## trigonal AlBN2 (P3m1)
PBEsol results
effective mass of electrons: 0.49 m0

## Pt2Au2CdGe (P-6m2), on the lattice of Ni2Au2CdGe
PBEsol results
theoretical electronic band gap: 0.00 eV

## SbTaS4 (P-6m2)
LDA results
K_0: 58 GPa

## nickeline (NiAs) (P63/mmc), started as P63/mmc
PBEsol results
atomic volume: 13.9 Å^3/atom
lab value: volume = 14.07 Å³/atom (diffraction)

## orthorhombic W4PtSi7 (Amm2), at 4 GPa
LAK results
density of states within about 0.4 eV of the Fermi energy: 0.389 states/eV per atom

## orthorhombic ordered Sn0.5Ge0.5O2 (Cmmm), +0.5% uniaxial strain along [100]
HSE06@PBE results
theoretical E_g (direct): 2.310 eV

## monoclinic NbMoPt2 (Pm)
MACE-MPA-0 (machine-learned potential) results
atomic volume: 15.9 Å^3/atom

## B27 titanium monosilicide, -1.5% uniaxial strain along [001]
AM05 results
density of states within about 0.2 eV of the Fermi energy: 0.282 states/eV per atom
ΔE vs. the undeformed cell: 3.071 meV atom⁻¹
uniaxial stress σ (positive in tension): -4.605 GPa

## cubic V3Pt (Pm-3n)
LAK results
formation energy: -0.50 eV/atom

## AuCdGe8 (Cmmm)
PBEsol results
density: 7.226 g cm⁻³
average nearest-neighbor distance: 2.526 angstrom
a-axis lattice constant: 5.305 angstrom
b-axis length: 12.55 angstrom
c lattice constant: 6.144 angstrom
average of the 4 shortest interatomic distances from the Ge site: 2.599 angstrom

## cubic MgPbHfTiO6 (F-43m)
MACE-MPA-0+D3(BJ) (machine-learned potential) results
lowest optical phonon frequency at Γ (imaginary shown as negative): -269.6 cm^-1

## Pt4B3 (C2/c)
PBEsol results
density: 16.18 g cm⁻³
average nearest-neighbor distance: 2.099 angstrom
a-axis lattice constant: 6.877 angstrom
b-axis length: 5.331 angstrom
c lattice constant: 9.271 angstrom
∠(a, c) of the conventional cell: 101.1 degrees

## AcH2 (Fm-3m), -0.75% uniaxial strain along [111]
LDA+SOC results
density of states within about 0.2 eV of the Fermi energy: 0.301 states/eV per atom
mean magnitude of the group velocity on the Fermi surface: 5.657 10⁵ m/s
ΔE vs. the undeformed cell: 0.318 meV atom⁻¹
uniaxial stress σ (positive in tension): -0.823 GPa

## TaW3S6Te2 (P-6m2), +1.5% biaxial strain in the (0001) plane
PBE+D3(BJ) results
remark: doubtful
density of states within about 0.4 eV of the Fermi energy: 0.230 states/eV per atom

## KScSn2O6 (Amm2)
MACE-MPA-0 (machine-learned potential) results
remark: without LO-TO splitting
top zone-centre optical mode: 733 cm^-1

## rhombohedral Sn2BiTaO6 (R-3)
SevenNet-0 (machine-learned potential) results
formation energy: -1.74 eV/atom